Computed values

We ran rigid-ion Morse (force field) on LiNbO3-type MgTiO3 (R3c) and found that its elastic stiffness coefficient c44 is 97.95 GPa, its isotropic Poisson ratio (VRH) is 0.274, its polycrystalline longitudinal sound velocity is 9.266 km s⁻¹, its transverse elastic wave velocity in the polycrystal is 5.170 km s⁻¹ and its θD from the mean sound velocity is 788.1 K. Measurements on MgTiO3 (R-3) find a Debye temperature of 687 K (from elastic constants, from the density and sound velocities measured by Liebermann). Measurements on MgTiO3 (ilmenite structure, R-3) find a longitudinal speed of sound of 8.38 km/s (polycrystal) and a transverse speed of sound of 4.49 km/s (polycrystal).
When Sr4ZnIn3 (P4/mmm) is calculated with MACE-MPA-0 (machine-learned potential), the elastic stiffness coefficient c44 is 26.47 GPa, the isotropic Poisson ratio (VRH) is 0.208, the polycrystalline longitudinal sound velocity is 3.377 km s⁻¹, the transverse elastic wave velocity in the polycrystal is 2.051 km s⁻¹ and the θD from the mean sound velocity is 210.0 K.
We ran r2SCAN on CsMnBr3 (cesium manganese bromide) (P63/mmc) (remark: not the ground state) and found that its elastic stiffness coefficient c44 is 2.37 GPa, its highest spin moment of any atom is 4.599 μ_B and its isotropic Poisson ratio (VRH) is 0.320. When it is measured, the C44 is 2.9 GPa (single crystal, 298 K, ultrasonic phase comparison) and the ordered moment is 3.3 μB (for Mn, extrapolated to 0 K, by neutron scattering).
We ran PET-OMat-S (machine-learned potential) on Au2Zn2In (P4/mbm) and found that its elastic stiffness coefficient c44 is 22.82 GPa, its isotropic Poisson ratio (VRH) is 0.404, its polycrystalline longitudinal sound velocity is 3.007 km s⁻¹, its transverse elastic wave velocity in the polycrystal is 1.209 km s⁻¹ and its θD from the mean sound velocity is 153.8 K.